With HSE06, we obtain for AlMnSSb in No. 160 (remark: not the ground state) a net magnetic moment μ of 1.25 μB/atom.

With r²SCAN, we obtain for Fe in No. 225 (remark: doubtful) a net magnetic moment μ of 2.85 μB/atom. Experiment gives Fe (Im-3m) a saturation moment per atom of 2.22 μB (ground state).

With PBEsol+SOC, we obtain for Co2GeSi2V in No. 123 a net magnetic moment μ of 0.07 μB/atom.

Calculations on V6PdGa in Pm-3 with TM (remark: doubtful: the cell isn't fully relaxed) yield a net magnetic moment μ of 0.11 μB/atom.

Calculations on Co2Ni3Pd2 in No. 8 with PBEsol yield a net magnetic moment μ of 0.90 μB/atom.

With LDA, we obtain for Ir2MnTa in No. 123 (spins parallel) (remark: doubtful) a net magnetic moment μ of 0.42 μB/atom.

With r2SCAN+rVV10, we obtain for MnS3Se3Ti2 in No. 8 a net magnetic moment μ of 0.34 μB/atom.

With MS-B86bl, we obtain for FeNi in No. 221 a net magnetic moment μ of 1.82 μB/atom. When Fe0.5Ni0.5 (alloy, Fm-3m) is measured, the saturation moment per atom is 1.65 μB (magnetisation).